{"compound": "carbon dioxide", "space_group": "P4_2/mnm", "system": "at 2 GPa", "method": "r2SCAN+D3(BJ)", "mean atomic volume [Å3/atom]": 12, "observed": "CO2 (Pa-3) at ambient pressure: volume 14.82 Å³/atom (150 K, diffraction)"}
{"compound": "Zr2PdAuCu2In2", "space_group": "P-4m2", "method": "OFR2", "theoretical E_gap [eV]": 0.0}
{"compound": "rock salt hafnium(III) nitride", "system": "-1.2% uniaxial strain along [111]", "method": "PBEsol+SOC", "mean atomic volume [Å3/atom]": 11, "observed": "unstrained HfN (Fm-3m): volume 11.53 Å³/atom (diffraction)"}
{"compound": "SrMg2AsP", "space_group": "P-3m1", "system": "2 + 2 superlattice", "method": "PET-MAD-S 1.6 (machine-learned potential)", "enthalpy of formation [eV per atom]": -1.2}
{"compound": "Al2B4N5As", "space_group": "R3", "method": "B3PW91", "theoretical smallest direct gap [eV]": 4.979}
{"compound": "Nb4B2SnP", "space_group": "P-6m2", "method": "SevenNet-l3i5 (machine-learned potential)", "enthalpy of formation [eV per atom]": -0.6}
{"compound": "RbAu3Si", "space_group": "R3m", "system": "+1% biaxial strain in the (11-20) plane", "method": "HSE", "remark": "without LO-TO splitting", "highest-frequency Γ mode without LO–TO splitting [cm-1]": 299}
{"compound": "LaRuSn3", "space_group": "I4mm", "method": "rMS-RPBEl", "mean atomic volume [Å3/atom]": 25, "observed": "LaRuSn3 (Pm-3n): volume 23.34 Å³/atom (diffraction)"}
{"compound": "RbSc2Br7", "space_group": "Cmmm", "method": "GGA-PBEsol", "Voigt–Reuss–Hill shear modulus [GPa]": 16.01, "aggregate Young's modulus Y (VRH) [GPa]": 41.31, "Poisson's ratio (Hill)": 0.290, "vL (polycrystal) [km s⁻¹]": 3.695, "transverse sound velocity vt of the polycrystalline aggregate [km s⁻¹]": 2.008}
{"compound": "Al2TaNbSe8", "space_group": "Immm", "method": "HISS+SOC", "mean density of states in a window of roughly ±0.4 eV centred on EF [states/eV per atom]": 0.112}
{"compound": "TiMo2Si6", "space_group": "C222", "method": "r²SCAN", "remark": "doubtful", "resistivity ρ at 300 K [uOhm cm]": 76}
{"compound": "PdAl", "space_group": "R-3m", "method": "EAM (force field)", "mean atomic volume [Å3/atom]": 16}
{"compound": "Ta2WTiC4", "space_group": "Cmmm", "method": "optB88-vdW", "mean density of states in a window of roughly ±0.2 eV centred on EF [states/eV per atom]": 0.326}
{"compound": "Cs2Pb2I4ClBr", "space_group": "Amm2", "method": "r²SCAN", "average distance from I to its 2 nearest neighbors [angstrom]": 3.197}
{"compound": "BaSrPt2As2", "space_group": "P-3m1", "method": "r²SCAN", "a-axis lattice constant [angstrom]": 4.296, "cell parameter along the c axis [angstrom]": 9.334, "mass per unit volume [g/cm³]": 8.516, "average nearest-neighbor distance [angstrom]": 2.784}
{"compound": "FeB-type hafnium monosilicide", "space_group": "Pnma", "system": "+1% biaxial strain in the (100) plane", "method": "GGA-PBEsol", "remark": "without LO-TO splitting", "highest-frequency Γ mode without LO–TO splitting [cm-1]": 400}
{"compound": "PdAl2", "space_group": "Fm-3m", "method": "r2SCAN+SOC", "enthalpy of formation [eV per atom]": -0.6}
{"compound": "Mo4W5", "space_group": "P-3m1", "system": "on the lattice of Ta4W5", "method": "r²SCAN", "average nearest-neighbor distance [angstrom]": 2.784, "average nearest-neighbor distance at the 14-coordinate Mo site [angstrom]": 2.973}
{"compound": "HfZr2", "space_group": "P6/mmm", "system": "-1.5% biaxial strain in the (0001) plane", "method": "SevenNet-l3i5 (machine-learned potential)", "mean atomic volume [Å3/atom]": 22}
{"compound": "RbAgSe", "space_group": "P63/mmc", "method": "PET-MAD-S 1.6 (machine-learned potential)", "bulk elastic modulus [GPa]": 31}
{"compound": "Sr2PdPtBi2", "space_group": "Pc", "method": "MACE-MPA-0 (machine-learned potential)", "Voigt–Reuss–Hill shear modulus [GPa]": 13.39, "aggregate Young's modulus Y (VRH) [GPa]": 36.55, "Poisson's ratio (Hill)": 0.365, "vL (polycrystal) [km s⁻¹]": 2.727, "transverse sound velocity vt of the polycrystalline aggregate [km s⁻¹]": 1.258, "θD from the mean sound velocity [K]": 136.9}
{"compound": "AuAgCu", "space_group": "I4mm", "method": "GGA-PBEsol", "θD from the mean sound velocity [K]": 216.7}
{"compound": "K2LaBiS4", "space_group": "P2/m", "method": "r2SCAN0", "mean atomic volume [Å3/atom]": 28}
{"compound": "VWSb4", "space_group": "Cm", "method": "GGA-PBEsol", "mean density of states in a window of roughly ±0.2 eV centred on EF [states/eV per atom]": 0.554, "Voigt–Reuss–Hill shear modulus [GPa]": 70.31, "aggregate Young's modulus Y (VRH) [GPa]": 174.9, "Poisson's ratio (Hill)": 0.243, "vL (polycrystal) [km s⁻¹]": 4.629, "transverse sound velocity vt of the polycrystalline aggregate [km s⁻¹]": 2.696}